CSiSn$_2$ in P3m1 / PW91+SOC / calculated band gap 0.00 eV
Pt2InP in Pmn21 / PET-OMAD-S (machine-learned potential) (remark: without LO-TO splitting) / maximum zone-center phonon frequency (no LO-TO splitting) 400 cm^-1
Co$_3$Fe$_3$Ni$_4$ in P4mm, +1% uniaxial strain along [001] / SevenNet-0 (machine-learned potential) / strain energy 0.433 meV per atom / uniaxial stress (+ tensile, − compressive) 1.308 GPa
O$_{10}$Ta$_3$V in Pm / GLLB-SC (remark: doubtful) / average electron effective mass 3.03 m0
Se$_3$Sn$_2$Te in P3m1 / HSE06 hybrid DFT / calculated band gap 0.00 eV
In3B3Sb5As in P3m1 / DFT (PBE) / V/N 24.1 Å^3/atom
ruthenium tetroxide (RuO$_4$) in C2/c, at 2 GPa / r2SCAN+D3(BJ) / calculated band gap 2.44 eV
AlInN$_2$ in Cm, +1.6% biaxial strain in the (001) plane, other dimensions held / DFT (PBEsol) / mean nearest-neighbour distance 1.977 Å / shortest Al–neighbor distance in the first coordination shell 1.863 Å / maximum first-shell bond length around aluminum 2.019 Å
AlGaP$_2$ in Pmn2$_1$, -3% biaxial strain in the (001) plane / DFT (PBEsol) / lowest optical phonon frequency at Γ (imaginary shown as negative) 88.03 cm^-1 / average ε$_∞$ 9.373 / static refractive index n(0) averaged over directions 3.062
TaNb4N5 in R-3m, at 4 GPa / DFT (PBEsol) / a-axis lattice constant 3.086 Å / lattice parameter c 37.74 Å / volumetric mass density 9.963 g cm⁻³ / mean nearest-neighbour distance 2.174 Å / shortest Ta–neighbor distance in the first coordination shell 2.162 Å / maximum first-shell bond length around tantalum 2.162 Å
iron monoboride (FeB) in Pnma, -2.4% uniaxial strain along [010] / WC / net spin moment 0.57 Bohr magnetons per atom; vs experiment: unstrained FeB (FeB type, Pnma): saturation moment per atom = 0.56 μB (bulk magnetic measurements)
In$_4$PSb$_3$ in P-43m, +1.5% uniaxial strain along [110] / AM05 / V/N 32.6 Å^3/atom
L12 AlFe$_3$ / DFT (PBEsol) / net spin moment 1.68 Bohr magnetons per atom; vs experiment: AlFe3 (Fm-3m): saturation moment per atom = 1.3 μB
NbO$_6$SnSr$_2$ in P4/mmm / DFT (PBE) / bulk modulus B 78 GPa
Cl$_2$NbP$_2$Sc in P-6m2 / DFT (PBE) / near-Fermi-level density of states (DOS, window half-width ≈ 0.2 eV) 0.574 states/eV per atom
Se$_4$SnTi in Imma / SCAN / near-Fermi-level density of states (DOS, window half-width ≈ 0.4 eV) 0.262 states/eV per atom
GaInN$_2$ in P3m1, +0.75% biaxial strain in the (0001) plane / r2SCAN meta-GGA / V/N 13.6 Å^3/atom
InAlMgO4 in R3m / SevenNet-l3i5 (machine-learned potential) / V/N 11.5 Å^3/atom
TaNbCSi in R3m / DFT (PBE) (remark: doubtful: it includes the strain energy of another functional's geometry) / formation energy from the elements -0.43 eV atom⁻¹
Mg$_3$S$_2$Se$_2$Zn in P3m1 / HSE06 hybrid DFT / calculated minimum vertical band gap 3.197 eV
cubic hafnium oxide in Fm-3m / PET-OMat-S+D3(BJ) (machine-learned potential) / V/N 10.7 Å^3/atom; vs experiment: volume = 11.15 Å³/atom (diffraction)
MgO$_2$Zn in P3m1, -3% uniaxial strain along [0001] / DFT (PBE) / V/N 12.1 Å^3/atom
LaO$_6$SbSc$_2$ in R32 / r2SCAN meta-GGA / calculated band gap 1.35 eV
cubic lead zirconate / DFT (PBE) / lowest optical phonon frequency at Γ (imaginary shown as negative) -123.7 cm^-1 / average ε$_∞$ 6.829; vs experiment: PbZrO3 (Pbam): electronic permittivity = 4.8